A (100) film of Sc4SiPS2 (about 10 Å thick, with Al for the outermost Sc) was studied in DFT-r2SCAN, where its calculated band gap equals 0.00 eV.

Within TPSSh, Ag$_{2}$HgSnS$_{2}$Se$_{2}$ [No. 1] is found to have a calculated band gap of 0.47 eV.

Within DFT-HSE06, the (100) surface of MgZn$_{3}$O$_{4}$ [No. 139] (10.6-Å-thick slab) is found to have a calculated band gap of 2.75 eV. When MgZn3O4 (alloy, P63mc) is measured, the band gap is 3.83 eV (film, optical absorption).

MgZrTiO$_{5}$ [No. 12] was studied in WC, where its calculated band gap equals 3.00 eV.

PtAg [R-3m] was studied in DFT-HSE06, where its calculated band gap equals 0.00 eV.

Within DFT-HSE06, the (001) surface of Ru$_{2}$CoAl$_{2}$ [No. 139] (14.0-Å-thick slab) is found to have a calculated band gap of 0.00 eV.

Within DFT (LDA), a two-dimensional (2D) nanosheet of FeCoPI [No. 25] (2 monolayers) is found to have a calculated band gap of 0.00 eV.

FeCo4 [R-3m] was studied in PBEsol+DMFT, where its calculated band gap equals 0.00 eV.

The (11$\bar{2}$0) surface of SrIrCoO$_{6}$ [No. 149] (5.1-Å-thick slab) was studied in PBEsol+DMFT, where its calculated band gap equals 0.52 eV.

Within DFT-HSE06, the (010) surface of Pd$_{2}$Ni [No. 71] (9.2-Å-thick slab) is found to have a calculated band gap of 0.00 eV.

CaTi$_{2}$In$_{4}$ [No. 139] was studied in DFT (LDA), where its calculated band gap equals 0.00 eV.

Within DFT-r2SCAN, Ba$_{3}$Au$_{3}$In$_{6}$Si$_{2}$Ge [No. 42] is found to have a calculated band gap of 0.00 eV.